Calculated properties

Within GFN1-xTB (tight binding), Sn2SiGe5 in Cm (+3% biaxial strain in the (001) plane) (remark: without LO-TO splitting) is found to have a highest optical phonon frequency at Γ of 328 cm^-1.
AgCu₃Cl₄ in I4̄2m, tetragonal (+1.6% equibiaxial strain in (001)) was studied in r²SCAN (remark: without LO-TO splitting), where its highest optical phonon frequency at Γ equals 242 cm^-1.
ZnTe (+4.5% [001]/[110] shear strain) was studied in GGA-PBEsol (remark: without LO-TO splitting), where its highest optical phonon frequency at Γ equals 184 cm^-1. Experimentally, unstrained ZnTe (zinc blende, F-43m) has a highest zone-centre phonon of 177 cm⁻¹ (single crystal, 300 K, off-resonance Raman).
calcite-type GaBO₃ in R3̄c, rhombohedral (uniaxial strain ε = +0.8% along [0001]) was studied in GGA-PBEsol (remark: without LO-TO splitting), where its highest optical phonon frequency at Γ equals 1231 cm^-1.
Mg₂AsN₃ in Cmc2₁, orthorhombic was studied in r²SCAN (remark: without LO-TO splitting), where its highest optical phonon frequency at Γ equals 849 cm^-1.
Within GGA-PBEsol, CuAg₂W in Pmmm, orthorhombic (remark: without LO-TO splitting) is found to have a highest optical phonon frequency at Γ of 194 cm^-1.
Within GGA-PBEsol, SrPt2Ag3 in P6/mmm (remark: without LO-TO splitting) is found to have a highest optical phonon frequency at Γ of 237 cm^-1.
Within r2SCAN+D3(BJ)-ATM, FrGaO2 in I-42d (-2.4% biaxial strain in the (001) plane) (remark: without LO-TO splitting) is found to have a highest optical phonon frequency at Γ of 846 cm^-1.